{"compound": "Re3Se4Cl", "space_group": "P-1", "method": "HSE06@PBE", "calculated band gap [eV]": 1.65, "lab value": "band gap = 1.58 eV (electronic gap, exfoliated multilayer flakes)"}
{"compound": "orthorhombic AlAsInP", "space_group": "Pmn21, no. 31", "method": "HSE06@PBE", "calculated band gap [eV]": 1.95}
{"compound": "trigonal Al3Ga2InN6", "space_group": "P31m, no. 157", "method": "r2SCAN", "calculated band gap [eV]": 2.62}
{"compound": "tetragonal CdIn2Se4(101) surface", "space_group": "I-42m, no. 121", "system": "15.9 Å thick layer", "method": "HSE06@PBE", "calculated band gap [eV]": 1.60, "lab value": "bulk CdIn2Se4 (P-42m): band gap = 1.55 eV (photocurrent spectral response in a photoelectrochemical cell)"}
{"compound": "KCdCl3", "space_group": "Pm-3m", "method": "PBE", "calculated band gap [eV]": 1.89}
{"compound": "InAlO3", "space_group": "C2/m", "system": "(100) surface, 6.4 Å film", "method": "PBE", "calculated band gap [eV]": 2.49}
{"compound": "FeB-type LaSi(001) surface", "system": "11.9 Å thick layer", "method": "PBE+D3(BJ)", "calculated band gap [eV]": 0.00, "lab value": "bulk LaSi (Pnma): band gap = 0 eV (metallic, no gap)"}
{"compound": "monoclinic AlB2N4Sc", "space_group": "Pm, no. 6", "method": "GW (G0W0 from PBE)", "calculated band gap [eV]": 3.58}